Computed values

Li3SeH (Pm-3m, cubic) was studied in r2SCAN, where its volume equals 12.0 Å³ per atom.

Within LAK, barium calcium beryllium nitride (BaCa3Be2N4) (Amm2, orthorhombic) is found to have a volume of 16.4 Å³ per atom.

Within r2SCAN, barium niobium bismuth oxide (BaNbBiO6) (P312, trigonal) is found to have a volume of 16.6 Å³ per atom.

Within r2SCAN, MgTi2O4 (Fd-3m) (+1% biaxial strain in the (110) plane) is found to have a volume of 10.9 Å³ per atom.

Within HSE06, chalcopyrite CdGeAs2 (uniaxial strain ∥ [110]: -3%) is found to have a volume of 25.0 Å³ per atom.

Within HSE06, chalcopyrite ZnSnN2 is found to have a volume of 13.5 Å³ per atom.

gallium aluminum nitride (Ga5AlN6) (Cmmm, orthorhombic) (under biaxial strain of +1% in the (001) plane) was studied in MACE-MPA-0 (machine-learned potential), where its volume equals 9.6 Å³ per atom.

the W-Rh compound W3Rh5 (Amm2, orthorhombic) (at p = 3 GPa) was studied in r2SCAN, where its volume equals 14.2 Å³ per atom.

Within SG4, the Ta-Nb-Au compound TaNb2Au3 (P4/mmm, tetragonal) is found to have a volume of 16.9 Å³ per atom.

Sn2Ge4SiC (Fmm2, orthorhombic) (uniaxial strain ∥ [001]: +0.8%) was studied in HSE06, where its volume equals 21.9 Å³ per atom.

Within r2SCAN, scandium gallium aluminum nitride (ScGaAlN3) (P3m1, trigonal) (uniaxial strain ∥ [1-100]: +0.5%) is found to have a volume of 9.7 Å³ per atom.

the Mg-Zn compound Mg2Zn3 (R-3m, rhombohedral) was studied in PET-OMat-S (machine-learned potential), where its volume equals 18.0 Å³ per atom.

the Ru-Zn-Pd compound RuZn2Pd (Cmmm, orthorhombic) was studied in PET-MAD-S 1.6 (machine-learned potential), where its volume equals 13.6 Å³ per atom.

Within HISS, Ti3Mo2 (R-3m) (-1% biaxial strain in the (0001) plane) is found to have a volume of 15.9 Å³ per atom.

Within HSE06, HfCr2SiC4 (P3m1, trigonal) is found to have a volume of 11.4 Å³ per atom.

tin aluminum tantalum oxide (Sn2AlTaO6) (R-3, rhombohedral) was studied in r2SCAN, where its volume equals 12.0 Å³ per atom.

ramsdellite TiO2 (at p = 20 GPa) was studied in SCAN+rVV10, where its volume equals 8.7 Å³ per atom. As measured, TiO2 (Pnma) at ambient pressure has a volume of 11.43 Å³/atom (diffraction).

Within r2SCAN+rVV10, radium aluminum indium telluride (RaAlInTe4) (I222, orthorhombic) (uniaxial strain ∥ [100]: -1.2%) is found to have a volume of 37.5 Å³ per atom.

Within MS-PBEl, Ru4GeSi (P4/mmm, tetragonal) is found to have a volume of 15.0 Å³ per atom.

rock-salt ZrN (Fm-3m, cubic) was studied in HSE06, where its volume equals 11.9 Å³ per atom. When ZrN (Fm-3m) is measured, the volume is 11.99 Å³/atom (diffraction).

Within HSE06, the Ta-Fe-Ir-Rh compound Ta2Fe2Ir3Rh (Fmmm, orthorhombic) is found to have a volume of 14.5 Å³ per atom.

Within r2SCAN+SOC, the Hf-Zr compound HfZr4 (Immm, orthorhombic) (under biaxial strain of +2% in the (010) plane) is found to have a volume of 23.5 Å³ per atom.

Within rVV10, BiSb3SSeTe4 (Cm, monoclinic) is found to have a volume of 31.9 Å³ per atom.

the Cr-Ni compound CrNi (P4/mmm, tetragonal) was studied in HSE06, where its volume equals 10.7 Å³ per atom.